Simulation summary

crystal  symmetry  system  measured  method  result
orthorhombic TiTaNbN3  Imm2  -  -  DFT (LDA)  volume 10.0 Å³ per atom
α-CsCl  Pm-3m  -1.5% biaxial strain in the (111) plane  unstrained CsCl (Pm-3m): volume = 34.84 Å³/atom (diffraction)  DFT-PBEsol  volume 33.2 Å³ per atom
monoclinic CdNiCl4  C2/m  [010] axis strained uniaxially by -1.2%  -  LDA+U  largest spin moment on one atom 1.676 μB
rhombohedral AlCu  R-3m  -  AlCu (C2/m): volume = 14.03 Å³/atom (diffraction)  optB88-vdW  volume 14.0 Å³ per atom